First-principles data

monoclinic thulium triiodide (TmI3) (C2/m, No. 12) was studied in r2SCAN+rVV10, where its average volume per atom equals 41.2 Å³/atom.
Within r2SCAN+U, BiCrGeO6 (P42nm) is found to have an average volume per atom of 10.9 Å³/atom.
Within r2SCAN meta-GGA, rhombohedral CuPd4YZn2 (R-3m, No. 166) is found to have an average volume per atom of 15.9 Å³/atom.
Within r2SCAN meta-GGA, monoclinic Ag2MgP2S6 (C2/c, No. 15) is found to have an average volume per atom of 21.6 Å³/atom.
tetragonal AlNi5Si (P4/mmm, No. 123) was studied in r2SCAN meta-GGA, where its average volume per atom equals 11.5 Å³/atom.
Within r2SCAN meta-GGA, HfTiSbAs (P-6m2) is found to have an average volume per atom of 20.4 Å³/atom.
orthorhombic BiCl2KO4S (P2_12_12_1, No. 19) was studied in r2SCAN meta-GGA, where its average volume per atom equals 19.9 Å³/atom. When BiCl2KO4S (P212121) is measured, the volume is 19.92 Å³/atom (293 K, diffraction).
monoclinic In5La4Pd2 (P2/m, No. 10) was studied in r2SCAN meta-GGA, where its average volume per atom equals 27.5 Å³/atom.
tetragonal Hf2Zr (I4/mmm, No. 139) was studied in r2SCAN meta-GGA, where its average volume per atom equals 22.7 Å³/atom.
Ca2Zn2Ga (C2/m) was studied in r2SCAN meta-GGA, where its average volume per atom equals 22.9 Å³/atom.
Ti6PdIn (Pm-3) was studied in r2SCAN meta-GGA, where its average volume per atom equals 17.0 Å³/atom.
Within r2SCAN meta-GGA, orthorhombic CuGa2Ir2ZnZr3 (Amm2, No. 38) is found to have an average volume per atom of 16.8 Å³/atom.
monoclinic O4PdScZn (C2/c, No. 15) was studied in r2SCAN meta-GGA, where its average volume per atom equals 11.7 Å³/atom.
monoclinic EuLiO6PoSr (Pc, No. 7) was studied in r2SCAN meta-GGA, where its average volume per atom equals 13.2 Å³/atom.
Within r2SCAN+rVV10, Cs3CeAc3S8 (R-3m) is found to have an average volume per atom of 35.8 Å³/atom.
tetragonal Gd2MoO8Ti (I-4, No. 82) was studied in r2SCAN meta-GGA, where its average volume per atom equals 12.5 Å³/atom.